PdF3 (R-3): calculated and measured properties

Net moment. In the lab it is 0.225 μB (saturation moment per atom, LiSbF6 type, 4.2 K, magnetization vs 1/H). Calculations give 0.25 μB/atom with DFT-HSE06, 0.25 μB/atom with DFT-r2SCAN and 0 μB/atom with DFT-PBE.

Formation energy. Measurements give -967.4 kJ/mol for Pd2F6, or -1.253 eV/atom (formation enthalpy, 298.15 K, fluorine bomb calorimetry) and -482 kJ/mol, or -1.25 eV/atom (formation enthalpy). Calculations give -1.483 eV/atom with DFT-r2SCAN, -1.26 eV/atom with DFT-PBE and -1.374 eV/atom with DFT-HSE06.